Simulation summary

According to DFT-LDA, cubic CaF2 has a mean atomic volume of 13 A^3/atom. As measured, it has a volume of 13.59 Å³/atom (298 K, diffraction). According to r2SCAN meta-GGA, CaFeOTe (P21/m) has an effective mass of electrons of 1.36 m0. At the HSE06+D3 level, HfSeH2 (No. 166) ((0001) in-plane biaxial strain of -2%) shows a lowest zone-center optical phonon frequency (negative if imaginary) of 48.45 1/cm. At the HSE06 hybrid DFT level, CdScNaCl6 (No. 143) shows an E_f of -1.7 eV/atom. According to r2SCAN meta-GGA, NbLuO4 (No. 50) has an effective mass of electrons of 3.36 m0. At the r2SCAN meta-GGA level, ordered Mg0.25Hg0.25Zn0.5S (No. 160) ((0001) in-plane biaxial strain of +2.4%) (remark: without LO-TO splitting) shows a maximum zone-center phonon frequency (no LO-TO splitting) of 371 1/cm. At the DFT (PBEsol) level, AgAuCaGe2 (No. 119) (using the CaAuCuGe2 cell parameters) shows a density of states within about 0.2 eV of the Fermi energy of 0.266 states/eV per atom. According to DFT (PBEsol), KNaSrSn (F-43m) has a harmonic mean of the directional hole effective masses of 0.281 m0, a modulus of rigidity (Hill average) of 13.09 GPa, a Hill-averaged Young's modulus of 32.23 GPa, a stiffness matrix element C11 of 33.70 GPa and a stiffness matrix element C12 of 13.14 GPa. According to MACE-MPA-0 (machine-learned potential), AlZn2AgSr (No. 44) has a bulk modulus B of 50 GPa. According to r2SCAN meta-GGA, ZrWGe2 (No. 187) has a phonon-limited basal-plane resistivity at room temperature of 25.00 μΩ-cm, an e-ph resistivity at room temperature (I ∥ c) of 40.83 μΩ-cm, an electron-phonon interaction constant lambda of 0.547 and a mean free path of electrons at room temperature of 5.278 nm. According to HSE06 hybrid DFT, PdLu (No. 63) has a lowest zone-center optical phonon frequency (negative if imaginary) of 84.95 1/cm. According to SevenNet-0 (machine-learned potential), NiPdP (No. 189) (using the FeNiP cell parameters) (remark: without LO-TO splitting) has a maximum zone-center phonon frequency (no LO-TO splitting) of 410 1/cm. According to DFT (PBEsol), SrMg2Sb2O8 (R-3) has an effective mass of electrons of 0.34 m0. At the r2SCAN meta-GGA level, Ba3As2P4N8O6 (No. 2) ([001] axis strained by +2.4%, remaining dimensions unchanged) (remark: without LO-TO splitting) shows a maximum zone-center phonon frequency (no LO-TO splitting) of 1178 1/cm. At the HSE06 hybrid DFT level, β-HfBaP2O8 shows a mean atomic volume of 15 A^3/atom. According to PET-MAD-S 1.6 (machine-learned potential), Cs2Na2Mg4SbAs3 (I4mm) has an E_f of -0.8 eV/atom.